HSE06 gives Be3ZnSe4 [No. 215] (+1.5% biaxial strain in the (110) plane) a theoretical E_g (direct) of 3.508 eV.
LDA predicts that MgScNO [P4/mmm] (-2.4% uniaxial strain along [001]) has a theoretical E_g (direct) of 0.714 eV.
HSE06+D3 predicts that NBrCl [No. 2] has a theoretical E_g (direct) of 3.310 eV.
r2SCAN predicts that Ge2AlTaO6 [No. 25] has a theoretical E_g (direct) of 2.720 eV.
r2SCAN+rVV10 gives CsCdZn3As3 [No. 25] a theoretical E_g (direct) of 0.263 eV.
AM05 predicts that Cs4AgI3 [No. 65] (at 4 GPa) has a theoretical E_g (direct) of 1.755 eV.
AM05 predicts that ordered Ga0.25Al0.75N [No. 115] has a theoretical E_g (direct) of 3.261 eV. As measured, Ga0.25Al0.75N (alloy, wurtzite, P63mc) has a band gap of 5.25 eV (film, 300 K, deep-UV photoluminescence).
HSE06 gives two-layer pseudowollastonite (CaSiO3) a theoretical E_g (direct) of 6.603 eV.